Calculated properties

With HSE06, we obtain for Y2ScAlN4 in R-3m, No. 166 a computed energy band gap of 1.28 eV.
With PBEsol, we obtain for CsBrF in I4/mmm, No. 139 ((001) in-plane biaxial strain of -1.5%) a mean atomic volume of 29.2 Å³ per atom.
Calculations on Pd2AuAgZn2 in P-6m2, No. 187 with PBE yield a mean atomic volume of 15.9 Å³ per atom.
With PET-MAD-S 1.6 (machine-learned potential), we obtain for TaAlN in P4/nmm, No. 129 a ΔE_f of -0.73 eV/atom.
Calculations on CaSn2ZnO4 in P4mm with LDA (remark: doubtful) yield a hole effective mass (harmonic mean over directions) of 1.055 m0.
Calculations on a two-dimensional (2D) nanosheet of HfW2S3Se3 (biaxial in-plane strain ε = +0.5%) with PBEsol (remark: doubtful) yield a CBM depth below vacuum of 5.38 eV.
With PBE+D3(BJ), we obtain for NbReSe4 in P-6m2, No. 187 a ΔE_f of -0.51 eV/atom.
Calculations on Sr3CaSe4 in Cmmm, No. 65 ((001) in-plane biaxial strain of -0.8%) with PET-OMAD-S+D3(BJ) (machine-learned potential) yield a frequency of the lowest Γ-point optical mode (negative values denote imaginary frequencies) of 64.30 cm-1.
Calculations on Cr3RuAs4 in P2/m, No. 10 with PBEsol yield a computed energy band gap of 0.00 eV.
Calculations on Al2PSb in R3m, No. 160 with LDA yield a computed smallest direct gap of 0.479 eV.
With PET-OMAD-S+D3(BJ) (machine-learned potential), we obtain for Ga4Se3S in P3m1, No. 156 a mean atomic volume of 22.2 Å³ per atom.
With PBE, we obtain for Zn2STe in R3m (+2.25% uniaxial strain along [0001]) a frequency of the lowest Γ-point optical mode (negative values denote imaginary frequencies) of 55.12 cm-1.
With r2SCAN, we obtain for hcp Co (+3.6% biaxial strain in (0001), no Poisson relaxation) a total magnetic moment per atom of 1.79 Bohr magnetons per atom. Experiment gives unstrained Co (P63/mmc) a saturation moment per atom of 1.72 μB (from saturation magnetisation).
With PBE, we obtain for Cu2TlTe2 in I4/mmm, No. 139 (under 2 GPa) a ΔV/V_0 of -5.347 %.
Calculations on Ni2InBi in Pmn21 (+3.6% uniaxial strain along [010]) with r2SCAN yield a N(E) within ~0.2 eV of E_F of 0.574 states/eV per atom.
With r2SCAN, we obtain for Ag a mean atomic volume of 17.4 Å³ per atom. As measured, Ag (Fm-3m) has a volume of 17.06 Å³/atom (diffraction).
Calculations on rock salt SnSe with PBEsol yield a mean atomic volume of 26.3 Å³ per atom. In the lab, it shows a volume of 27.27 Å³/atom (diffraction).
With rev-vdW-DF2, we obtain for CdSnO2 in P4/nmm, No. 129 (under 1 GPa) an electron effective mass of 0.57 m0.
Calculations on Sc3Y2N5 in I4/mmm, No. 139 with PBEsol yield a density of 5.072 g cm⁻³, an avg. NN distance r_NN of 2.238 Å, a unit-cell parameter a of 3.294 Å, a length of lattice vector c of 23.10 Å and a ⟨d⟩ from the Y site to its 6 NNs of 2.365 Å.
Calculations on Hg3Zn3Ga2 in Amm2, No. 38 with rev-vdW-DF2 (remark: doubtful: it includes the strain energy of another functional's geometry) yield a ΔE_f of 0.12 eV/atom.
With PET-MAD-S 1.6 (machine-learned potential), we obtain for GaAlNP in Pmm2, No. 25 a G_H of 71.19 GPa, a VRH Young's modulus of 179.2 GPa, a Poisson's ratio ν_H in the Hill approximation of 0.258, an estimated Vickers hardness (empirical correlation) of 10.75 GPa, a polycrystalline longitudinal sound velocity of 7.487 km s⁻¹ and a polycrystalline shear wave velocity of 4.274 km s⁻¹.
Calculations on HgBiO2 in P63/mmc, No. 194 (under 3 GPa) with BLYP yield a mean atomic volume of 19.7 Å³ per atom.
With PBEsol, we obtain for InAlO3 in P63/mmc, No. 194 a hole effective mass (harmonic mean over directions) of 1.442 m0.
With PBE, we obtain for MnTe in Fm-3m (at 3 GPa) a total magnetic moment per atom of 2.21 Bohr magnetons per atom.
Calculations on Al8BSi5 in R-3m with PBE (remark: doubtful: it includes the strain energy of another functional's geometry) yield a ΔE_f of 0.26 eV/atom.
With MACE-MPA-0 (machine-learned potential), we obtain for Fe3Co4Ni2Si3 in P-3m1, No. 164 an elastic modulus C44 of 47.33 GPa, a Poisson's ratio ν_H in the Hill approximation of 0.392, a polycrystalline longitudinal sound velocity of 6.112 km s⁻¹, a polycrystalline shear wave velocity of 2.579 km s⁻¹ and a Debye temperature from elastic constants of 388.5 K.
With PET-MAD-S 1.6 (machine-learned potential), we obtain for B2NP in R3m, No. 160 (Pm ordering, 50% unlike pairs) a ΔE vs. R3m order of -1.866 meV/atom.
Calculations on Al4TeSeS2 in P3m1 with HSE06 yield a computed energy band gap of 1.05 eV.
Calculations on YAl3O6 in C2/m, No. 12 with MACE-MPA-0 (machine-learned potential) (remark: without LO-TO splitting) yield a maximum zone-center phonon frequency (no LO-TO splitting) of 843 cm-1.
Calculations on PdNiGe2 in P21/m, No. 11 (+3% biaxial strain in (001), no Poisson relaxation) with LDA yield an avg. NN distance r_NN of 2.402 Å, a minimum first-shell coordination distance d_min of Ni of 2.338 Å and a maximum first-shell Ni–neighbour separation r_max of 2.937 Å.
Calculations on SiO2 in Cc, No. 9 (strained +1.2% in shear between [100] and [010]) with HSE06@PBE yield a computed smallest direct gap of 7.426 eV. In experiments on unstrained SiO2 (P42/mnm), the optical gap is 8.75 eV (single crystal, 290 K, optical absorption threshold).
With LDA, we obtain for GaInN2 in Pmc21, No. 26 (Pm ordering, 67% unlike pairs) a ΔE vs. P3m1 order of -49.33 meV/atom.